(11-20)-oriented Al2PAs surface (space group P3m1), 7.8 Å slab; DFT (PBEsol); EA: 4.0 eV
CaMnSi (space group P4/nmm), (100) surface, 9.8 Å film; DFT (PBE); surface energy: 1.2 J/m²
(010)-oriented GaIn2As2Sb surface (space group Imm2), 12.9 Å slab; DFT (PBEsol); surface energy: 0.6 J/m²
MgSnGe2O4, sheet; DFT (PBEsol); highest Gamma-point phonon wavenumber of the calculated cell: 621.4 1/cm
β-GaS (space group P63/mmc), sheet, 3 layers; r2SCAN meta-GGA; calculated direct band gap: 2.520 eV [measured: bulk GaS (P63/mmc): smallest direct gap 3.05 eV]
GaTlSeTe (space group R3m), isolated sheet, 1 layer thick; PBE+D3(BJ); nearest-neighbor distance averaged over all atoms: 2.670 angstrom; out-of-plane distance between the outermost atoms: 5.264 angstrom; a-axis length: 4.096 angstrom
CdZnSeTe (space group R3m), neutral Se-on-Te antisite, 28-atom cell, from the pure elements; PET-OMat-S+D3(BJ) (machine-learned potential); formation energy E_f: -0.4 eV
SnPbSSe (space group P3m1), Cl atom occupying a Se lattice site (Cl_Se), 1 in every 9 substituted; rev-vdW-DF2; a-axis length: 4.106 angstrom; c-axis length: 7.618 angstrom; ⟨d_NN⟩ (dopant site, 3-fold coordination): 3.014 angstrom; volume change per atom: -0.634 %
PtCu5 (space group P-3m1), (10-10) surface, 4.5 Å film; r2SCAN meta-GGA; E_vac − E_F: 4.7 eV
Cr2PAs (space group Pmn2_1); DFT (PBE); D(E) averaged from about 0.2 eV below to about 0.2 eV above E_F: 0.922 states/eV per atom
(001)-oriented orthorhombic ScLaO3 surface, 5.7 Å slab; DFT (PBE); VBM depth below vacuum: 5.3 eV
ZnMgO2, film, in (110) orientation,, ~8 Å thick ({100} of the parent cubic lattice), outermost Zn replaced by Hg; PBE+D3; E_vac − E_F: 3.8 eV